1. TaWGe2 (space group R-3m, No. 166): DFT-PBE formation energy 0.5 eV/atom
2. NaNbO3 (sodium niobate) (space group R3c, No. 161): DFT-PBEsol volume 12 Å³/atom; vs expt.: volume = 11.93 Å³/atom (84 K, diffraction)
3. InGa4AlN6 (space group Cm, No. 8), +1% uniaxial strain along [100]: MACE-MPA-0 (machine-learned potential) energy relative to the unstrained cell 0.904 meV/atom, uniaxial stress, positive in tension 2.388 GPa
4. Ba3ZnV2O9 (space group P-3m1): DFT-r2SCAN largest spin moment on one atom 0.000 μB
5. Ba2ZrPbO6 (space group P4/mmm): WC formation energy -2.6 eV/atom
6. Ni (space group Fm-3m): DFT-PBEsol elastic constant C12 182.4 GPa, elastic constant C44 148.4 GPa, largest spin moment on one atom 0.653 μB; vs expt.: C12 = 147.3 GPa (fcc), C44 = 131.7 GPa (0 K), ordered moment = 0.6 μB (fcc, for Ni, 0 K, neutron diffraction)
7. ordered PbS0.5Te0.5 (space group R-3m, No. 166): SCAN volume 30 Å³/atom
8. MoReS4 (space group Cm, No. 8), -0.5% biaxial strain in the (100) plane: optB88-vdW calculated band gap 0.0 eV
9. tetragonal perovskite BTO, -2.4% biaxial strain in the (110) plane: DFT-PBE calculated smallest direct gap 2.158 eV; vs expt.: unstrained BaTiO3 (P4mm): smallest direct gap = 3.05 eV (298 K, optical absorption)
10. Mn3Ge (space group Pm-3m): RPBE volume 13 Å³/atom
11. Pr (praseodymium) (space group Fm-3m, No. 225): DFT-PBEsol net magnetic moment 1.8 μB/atom
12. La2ScAlO6 (space group P4/mbm): SevenNet-0 (machine-learned potential) volume 12 Å³/atom
13. Ta5N6 (space group P63/mcm, No. 193), -1% biaxial strain in the (0001) plane: DFT-PBEsol volume 11 Å³/atom; vs expt.: unstrained Ta5N6 (P63/mcm): volume = 10.92 Å³/atom (diffraction)
14. GeSe2 (germanium diselenide), two-dimensional (2D) nanosheet, +0.8% biaxial strain in its plane: CHGNet 0.3.0 (machine-learned potential) energy relative to the unstrained cell 0.591 meV/atom, mean in-plane stress, positive in tension 0.280 N/m
15. TiSSe (space group P-3m1, No. 164), on the lattice of HfSSe: r2SCAN+D3(BJ) (remark: doubtful: the gap is so narrow that the bands may be crossed or inverted) calculated smallest direct gap 0.048 eV
16. WZr7N8 (space group P-3m1, No. 164): DFT-PBEsol density of states within about 0.4 eV of the Fermi level 0.453 states/eV per atom